1. Ca1 Sb1 Sc1 [#129]: OFR2 density of states within about 0.2 eV of the Fermi level 0.949 states/eV per atom
2. W1 Zr2 [#12]: PBEsol (remark: without LO-TO splitting) highest zone-center phonon frequency 194 cm⁻¹
3. 2H-WSe₂, +4.5% shear strain between [1-100] and [11-20]: rev-vdW-DF2 lowest optical phonon at the zone centre (negative if imaginary) 15.48 cm⁻¹
4. Mg5 Sr1 Te6 [#12]: MS-B86bl calculated smallest direct gap 1.740 eV
5. Mn3 Rh1 [#221]: HSE06 (remark: doubtful: a missing or small moment may come from starting with too little spin, or none) volume 11.1 Å³ per atom
6. ordered Ta₀.₂₅Nb₀.₇₅As [#5]: B3LYP energy of mixing from TaAs and NbAs in the I41md structure -1.610 meV/atom
7. stannite-type Cu₂ZnSnSe₄: PBEsol (remark: without LO-TO splitting) highest zone-center phonon frequency 223 cm⁻¹ [experiment: Cu2ZnSnSe4 (I-4): highest zone-centre phonon 236 cm⁻¹ (powder, Raman)]
8. Nb2 O5 [#12], +3% uniaxial strain along [001], other dimensions held: PBEsol energy relative to the unstrained cell 1.571 meV/atom, uniaxial stress, positive in tension 0.949 GPa
9. Hf1 N2 Zn1 [#166]: RPA@r2SCAN energy relative to the P3m1 structure 139.7 meV/atom
10. Ge1 La1 O5 Sc1 [#15]: r2SCAN+D3(BJ)-ATM mean electronic relative permittivity 3.859, long-wavelength refractive index (mean over directions) 1.964
11. Au2 Ta1 [#139]: r2SCAN density 18.41 g/cm³, mean distance to the nearest neighbour 2.824 Å, lattice constant a 3.413 Å, lattice constant c 8.907 Å, mean distance from the Ta site to its 10 nearest neighbours 2.864 Å
12. Ga3B2As5 [R3m]: r2SCAN (remark: without LO-TO splitting) highest zone-center phonon frequency 659 cm⁻¹